Calculated properties

10H-SiC in P3m1, uniaxial [1-100] strain of +1% by GFN1-xTB (tight binding) -> atomic volume 11.4 Å3/atom [experiment: unstrained SiC (P3m1): volume = 10.34 Å³/atom (diffraction)]